B3LYP gives B1 lead(II) sulfide (geometry from r2SCAN plus rVV10 nonlocal correlation) a computed smallest direct band-gap energy E_g,dir of 1.28 eV. Experimentally, it has a smallest direct gap of 0.41 eV (rocksalt, 300 K, direct).
HSE06+D3 gives Pd3P2S8 in P-3m1 a computed smallest direct band-gap energy E_g,dir of 2.82 eV.
HSEsol predicts that zinc-blende BeSe in F-43m has a computed smallest direct band-gap energy E_g,dir of 5.46 eV. When it is measured, the smallest direct gap is 5.5 eV (zincblende, direct gap at zone centre).
G0W0 from r2SCAN, plus r2SCAN's shift by spin-orbit coupling predicts that InPS4 in I-4 (with r2SCAN cell and atomic positions) has a computed smallest direct band-gap energy E_g,dir of 4.13 eV. Measurements on InPS4 (I-4) find a band gap of 3.44 eV.
mBJ gives TlInP2Se6 in P-1 (geometry from r2SCAN plus rVV10 nonlocal correlation) a computed smallest direct band-gap energy E_g,dir of 2.11 eV.
B3LYP gives K3SmGa3B12S12I in P6_322 (remark: 4f levels left out) a computed smallest direct band-gap energy E_g,dir of 3.82 eV. In the lab, it shows an optical gap of 2.35 eV (diffuse reflectance).
r2SCAN0 gives La4FeSb2S10 in Pbcm (with r2SCAN cell and atomic positions) a computed smallest direct band-gap energy E_g,dir of 2.93 eV.
r2SCAN0 predicts that Nb3Se5Cl7 in P21/m has a computed smallest direct band-gap energy E_g,dir of 3.19 eV. Experimentally, it has a band gap of 1.49 eV (monoclinic, 300 K).
optB86b-vdW gives potassium peroxide in Cmce a computed smallest direct band-gap energy E_g,dir of 2.59 eV.
HSE06 hybrid DFT gives B6P in R-3m (on the r2SCAN structure) a computed smallest direct band-gap energy E_g,dir of 3.48 eV.
r2SCAN0 gives Gd(NO3)(OH)2 in P2_1 (geometry from r2SCAN plus rVV10 nonlocal correlation) a computed smallest direct band-gap energy E_g,dir of 6.71 eV.
r2SCAN+D3 gives tungsten oxytetrachloride in I4 (remark: D3 may have made this false) a computed smallest direct band-gap energy E_g,dir of 2.29 eV.